| compound | symmetry | case | theory | remark | result | experiment |
|---|---|---|---|---|---|---|
| Ru₄Cu₃Ag | R-3m, No. 166 | - | DFT (PBEsol) | - | density of states within about 0.4 eV of the Fermi level 1.124 states/eV per atom; energy of mixing from RuCu and RuAg in the R-3m structure 22.49 meV/atom | - |
| ZrTaSnS₆ | - | 2D sheet | DFT (PBE) | - | density of states within about 0.4 eV of the Fermi level 0.260 states/eV per atom | - |
| β-quartz GeO₂ | - | - | DFT (PBEsol) | - | density 3.522 g/cm³; mean distance to the nearest neighbour 1.738 Å; lattice constant a 5.382 Å; lattice constant c 5.899 Å; mean distance from Ge to its 4 nearest neighbours 1.738 Å | GeO2 (tetragonal, P42/mnm): density = 6.239 g/cm³ (298 K) |
| ferroelectric LiTaO₃ | - | - | PW91 | - | volume 10.9 Å³/atom | volume = 10.57 Å³/atom (293 K, diffraction) |
| HfWTe₈ | P422, No. 89 | - | PET-OMat-S (machine-learned potential) | - | lowest optical phonon at the zone centre (negative if imaginary) 63.85 cm⁻¹ | - |
| δ-GaSe | P63mc | sheet, 4 layers | DFT-LDA | doubtful | ionization energy 5.46 eV | GaSe (P-6m2): ionisation energy = 5.4 eV (ultraviolet photoemission in ultrahigh vacuum) |
| HfSnO₄ | P2₁/m, No. 11 | - | DFT (PBEsol) | - | lattice constant a 5.437 Å; lattice constant b 3.445 Å; lattice constant c 7.529 Å; density 8.673 g/cm³; mean distance to the nearest neighbour 2.038 Å; β of the conventional cell 101.2 ° | - |
| CsHClF(010) surface | Ima2, No. 46 | 6.9-Å-thick slab | LAK | doubtful: it includes the strain energy of another functional's geometry | surface energy 0.18 J/m2 | - |
| Cd₂SSe(11-20) surface | R3m, No. 160 | 8.4-Å-thick slab | HSE06@PBE | - | electron affinity 4.05 eV | - |
| MgSiO₃ | Imm2, No. 44 | substitutional Al impurity at the Si site (site 1 of 2), substituted fraction x = 1/6 | DFT (PBE) | - | calculated widest gap near the Fermi level 4.361 eV; calculated gap between filled and empty levels 0.000 eV | undoped MgSiO3 (enstatite, Pbca): band gap = 8.8 eV (300 K, normal-incidence specular reflectance) |
| InTe | Fm-3m | (001) surface, 12.3 Å film | DFT (PBE) | - | density of states within about 0.2 eV of the Fermi level 0.404 states/eV per atom | - |
| Ga₅PAs₂Sb₂ | Imm2, No. 44 | - | DFT (PBE) | - | bulk modulus 55 GPa | - |
| Cd₂TeS | P-4m2, No. 115 | - | PBEsol+D3(BJ) | - | calculated band gap 0.45 eV | - |
| CuAl₃ | C2/m, No. 12 | substitutional Ga impurity at the Al site (next to 8 Al and 4 Cu), substituted fraction x = 1/27 | RPBE | - | density of states within about 0.4 eV of the Fermi level 0.335 states/eV per atom | - |
| KF(001) surface | Fm-3m, No. 225 | 13.5-Å-thick slab | TPSS | - | electron affinity 0.63 eV | - |
| KScBr₄ | Cmmm, No. 65 | - | MACE-MPA-0 (machine-learned potential) | - | energy of formation -1.86 eV/atom | - |
| W₂MoSi₆ | Fmmm, No. 69 | neutral Si vacancy (next to 1 Mo, 5 Si and 4 W), cell size N_atoms = 27 | DFT (PBEsol) | - | density of states within about 0.4 eV of the Fermi level 0.348 states/eV per atom | - |
| α-Ge₃N₄ | - | neutral N vacancy (site 4 of 4), cell size N_atoms = 28 | r2SCAN meta-GGA | doubtful | net spin moment of the cell 0.408 μB; largest spin moment on one atom 0.055 μB | - |
| Li₂NbOsO₆ | R3, No. 146 | substitutional Pd impurity at the Li site (site 1 of 2), substituted fraction x = 1/8 | PET-OMAD-S (machine-learned potential) | - | substitution energy 4.60 eV | - |
| In₂CS(11-20) surface | R3m, No. 160 | 3.8-Å-thick slab | DFT (PBEsol) | - | ionization energy 5.23 eV | - |
| CdSiN₂ | R3m, No. 160 | substitutional Ag impurity at the Cd site, substituted fraction x = 1/7 | r2SCAN+rVV10 | - | net spin moment of the cell 1.074 μB; largest spin moment on one atom 0.181 μB | - |
| Ti₂SiGe | P2/m, No. 10 | - | DFT (PBE) | - | volume 15.4 Å³/atom | - |
| Sc₄O₃Se₃ | R32, No. 155 | - | DFT (PBE) | - | volume 17.4 Å³/atom | - |
| 2H-TaS₂ | - | substitutional Br impurity at the S site, substituted fraction x = 1/16 | rev-vdW-DF2 | - | density of states within about 0.4 eV of the Fermi level 0.523 states/eV per atom | - |